Calculated properties

monoclinic In2SSeTe (Cm), two-dimensional structure, 1-layer by rev-vdW-DF2 -> calculated bandgap energy 0.00 eV
CaMgF4, (001) slab, film thickness ~8 Å, plane indexed on the ordered lattice by DFT-LDA -> calculated bandgap energy 6.00 eV
tetragonal Mn2AlSi (I4/mmm), (100)-oriented surface, 3.7 Å thick by HISS -> calculated bandgap energy 0.00 eV
K2NaCrH6 (Fm-3m) by r²SCAN -> calculated bandgap energy 2.88 eV
LaTaO4 (I41/a), (101) surface, 4.9 Å film by HSE -> calculated bandgap energy 5.71 eV
Ti2N2S (Cmc21), (010) surface, 5.9 Å film by optB88-vdW -> calculated bandgap energy 1.49 eV
orthorhombic BiPO4 (bismuth orthophosphate) (Cmcm), (100)-oriented surface, 10.5 Å thick by GGA-PBEsol -> calculated bandgap energy 3.19 eV; vs lab value: bulk BiPO4 (P21/c): band gap 3.92 eV (powder, diffuse reflectance)
Y3Ag8, (001) film, about 11 Å thick ({210} on the underlying cubic axes), with Li for the outermost Ag by HSE12s -> calculated bandgap energy 0.00 eV
Y4Zr3O12 (R-3), (10-11) surface, 9.6 Å film by HSE -> calculated bandgap energy 5.06 eV
ZrAg4 (I4/m) by DFT-LDA -> calculated bandgap energy 0.00 eV
rhombohedral MgZn4S3Te2 (R3m) by HSE -> calculated bandgap energy 1.27 eV
Ti5Cu3 (Im-3m) by r²SCAN+rVV10 -> calculated bandgap energy 0.00 eV
monoclinic MnAg8Cu2 (C2/m) by HSE -> calculated bandgap energy 0.00 eV
monoclinic PbSbO2I (P2_1/m) by HSE -> calculated bandgap energy 3.01 eV; vs lab value: PbSbO2I (alloy, I4/mmm): band gap 2.48 eV (UV/Vis diffuse reflectance)
orthorhombic MgHg4SeTe4 (Imm2), (010)-oriented surface, 4.6 Å thick by HSE -> calculated bandgap energy 1.77 eV
monoclinic Ba2As3P3 (Cm) by B3PW91 -> calculated bandgap energy 1.55 eV
orthorhombic Al6S2OSe6 (Imm2) by DD-r²SCANH -> calculated bandgap energy 4.52 eV
celestine (strontium sulphate) by HSE -> calculated bandgap energy 8.03 eV
tetragonal PdCu3 (I4/mmm), (100)-oriented surface, 3.7 Å thick by HISS+SOC -> calculated bandgap energy 0.00 eV; vs lab value: bulk PdCu3 (Fm-3m): band gap 0 eV (a metal, no gap)
tetragonal LaCu2GaGe (P4/nmm), (100)-oriented surface, 8.4 Å thick by HSE -> calculated bandgap energy 0.00 eV
InAl2As2Sb (I-4m2), (100) surface, 8.5 Å film by r²SCAN -> calculated bandgap energy 1.17 eV
tetragonal HgGa2Po4 (I-42m), (101)-oriented surface, 16.5 Å thick by HSE -> calculated bandgap energy 0.83 eV
tetragonal LaAu2Zn2 (I4/mmm), (100)-oriented surface, 6.1 Å thick by HSE -> calculated bandgap energy 0.00 eV
orthorhombic Ta3Nb5Pb (Imm2) by r²SCAN+rVV10 -> calculated bandgap energy 0.00 eV